Computed values

| compound | space group | system | theory | remark | result | observed |
|---|---|---|---|---|---|---|
| lithium metahafnate (Li2HfO3) | C2/m, monoclinic | - | DFT (LDA) | - | ρ 6.919 g cm⁻³; ⟨d_NN⟩ 2.072 Å; unit-cell parameter a 5.294 Å; b-axis lattice constant 9.107 Å; unit cell dimension c 5.111 Å; β (conventional cell) 110.5 ° | Li2HfO3 (Cc): density 6.54 g/cm³ (directly measured, not X-ray density) |
| TeSO6 | R-3, rhombohedral | - | DFT (LDA) | - | average volume per atom 9 A^3/atom | - |
| BaPbSn2O6 | I4mm | on the lattice of BaPbTi2O6 | DFT-PBEsol | - | min. optical phonon freq. at Γ (imag. as negative) -145.4 cm⁻¹; average high-frequency dielectric constant 5.179; directionally averaged long-wavelength refractive index 2.276; double refraction (n_e − n_o) -0.023 | - |
| lithium iodide (LiI) | Fm-3m, cubic | at 3 GPa | PET-OMat-S (machine-learned potential) | - | average volume per atom 24 A^3/atom | LiI (Fm-3m) at ambient pressure: volume 27.00 Å³/atom (diffraction) |
| wurtzite GaP | P63mc | +1% biaxial strain in the (0001) plane | DFT-PBE | - | average volume per atom 21 A^3/atom | unstrained GaP (F-43m): volume 20.24 Å³/atom (diffraction) |
| MnGe3S2Se2 | Imm2, orthorhombic | - | MACE-MPA-0 (machine-learned potential) | - | min. optical phonon freq. at Γ (imag. as negative) -131.6 cm⁻¹ | - |
| actinium(III) chloride (AcCl3) | P63/m, hexagonal | - | DFT-PBEsol | doubtful | m_h* (harmonic average over directions) 1.666 m_0 | - |
| Hf2ZrTiO8 | P-42m | - | DFT-PBE | - | average volume per atom 11 A^3/atom | - |
| Pb2ZrTiS6 | Amm2, orthorhombic | - | PET-OMat-S (machine-learned potential) | without LO-TO splitting | ω_max(Γ) 383 cm⁻¹ | - |
| ScGe2TaO6 | Fm-3m | - | MACE-MPA-0 (machine-learned potential) | - | average volume per atom 13 A^3/atom | - |
| Cu3Zn | Pmmm, orthorhombic | - | DFT-r2SCAN | doubtful: it includes the strain energy of another functional's geometry | formation energy from the elements -0.1 eV/atom | Cu3Zn (phase not stated): formation enthalpy -30.1 kJ/mol (298 K) |
| ordered CdS0.5Te0.5 | P4/mmm, tetragonal | - | HSEsol | - | theoretical band gap 0.0 eV | - |